C4H4O4Pb (P21/c): calculated and measured properties

Volume: calculated: r2SCAN+rVV10 10.37 Å³/atom | experiment: 10.92 Å³/atom (291 K, diffraction); 10.44 Å³/atom (303 K, diffraction)